Simulation summary

PBEsol gives FrGe₂F₅ (space group I4/mmm) a volume per atom of 17.4 A^3/atom.
HISS predicts that TaLi₃Se₂Te₂ (space group Cmm2) has a volume per atom of 33.9 A^3/atom.
r2SCAN gives Mg₃CdS₂Te₂ (space group Pm) ((001) in-plane biaxial strain of +1.5%) a volume per atom of 29.0 A^3/atom.
r2SCAN gives rutile-type zirconium(IV) oxide a volume per atom of 12.9 A^3/atom. Experimentally, ZrO2 (P21/c) has a volume of 11.88 Å³/atom (diffraction).
TM predicts that yttrium vanadate (YVO₄) (space group Cmcm) has a volume per atom of 14.7 A^3/atom. In experiments on YVO4 (I41/amd), the volume is 13.28 Å³/atom (diffraction).
PBEsol gives AgLiNaAs (space group F4̄3m) a volume per atom of 17.2 A^3/atom.
LDA gives NaCl-type tin monoarsenide (under 2 GPa pressure) a volume per atom of 22.2 A^3/atom.
HSE03 gives WTaGe₂ (space group Pm) a volume per atom of 16.5 A^3/atom.